Computed values

1. Ta5W intermetallic (P-3m1), at p = 8 GPa: rev-vdW-DF2 density of states within about 0.2 eV of the Fermi level 1.094 states/eV per atom
2. Sr2BN2I (R-3m): DFT (r2SCAN) density 4.016 g/cm³, mean distance to the nearest neighbour 2.100 Å, lattice constant a 4.184 Å, lattice constant c 27.89 Å, mean distance from the I site to its 6 nearest neighbours 3.484 Å; vs lab value: Sr2BN2I (monoclinic): density 3.936 g/cm³ (calculated from X-ray cell)
3. zirconium tin sulfide ZrSn3S8 (R-3m): DFT (LDA) (remark: doubtful: it includes the strain energy of another functional's geometry) energy of formation -0.75 eV/atom
4. CsRb3Te2 (P-4m2): DFT (LDA) hole mass (harmonic mean over directions) 1.944 m_e
5. Ca4Po3Te (Pm-3m), ε_biax = +3.6% in the (001) plane: AM05+SOC calculated smallest direct gap 0.857 eV
6. tellurium (P3_121): PBEsol+D3(BJ) (remark: doubtful: it relaxed to a cell whose proportions differ from the given one's by over 8%; without LO-TO splitting) top optical phonon 128 cm-1; vs lab value: highest zone-centre phonon 141 cm⁻¹ (Raman at room temperature)
7. HgGa4P4Se (R3m), lattice parameters set to HgGa4As4Se values: hybrid DFT (HSE06) calculated band gap 1.06 eV
8. ZrNi2Cu3 intermetallic (P6/mmm), lattice parameters set to ZrNi2Zn3 values: DFT (PBEsol) density of states within about 0.2 eV of the Fermi level 0.618 states/eV per atom, largest spin moment on one atom 0.000 μB, Drude plasma energy (mean over directions) 3.986 eV, Drude plasma energy (in the basal plane) 3.193 eV, Drude plasma energy (along c) 5.222 eV, resistivity times mean free path, ρλ (mean over directions) 13.64 10⁻¹⁶ Ω m²
9. platinum monoboride (Cmcm): hybrid DFT (HSE06) density of states within about 0.2 eV of the Fermi level 0.242 states/eV per atom, mean Fermi velocity 7.803 10⁵ m/s
10. ordered Ba0.5Ca0.5ZnAl (P-3m1): AM05 volume 24.5 Å³/atom
11. copper tantalum germanide CuTaGe (I4/mmm): DFT (PBEsol) transverse speed of sound in a polycrystal 2.598 km/s, elastic Debye temperature 355.8 K
12. CoAuSn4 intermetallic (P4/mmm): DFT (PBEsol) elastic constant C33 124.1 GPa, elastic constant C44 19.38 GPa, Poisson's ratio (Hill average) 0.379, longitudinal speed of sound in a polycrystal 3.598 km/s, transverse speed of sound in a polycrystal 1.589 km/s, elastic Debye temperature 191.2 K
13. calcium cadmium zinc telluride CaCd2ZnTe4 (R3m): DFT (LDA) (remark: without LO-TO splitting) top optical phonon 234 cm-1
14. Cd2MgHg2ZnS6 (Cm), ε_biax = -1% in the (001) plane: DFT (r2SCAN) (remark: doubtful) mean electronic relative permittivity 5.922, long-wavelength refractive index (mean over directions) 2.433
15. ordered Cs0.5Rb0.5HTe (Pm): EV93 calculated band gap 3.00 eV
16. sodium silver thallium chloride NaAg2TlCl6 (R3): WC volume 24.8 Å³/atom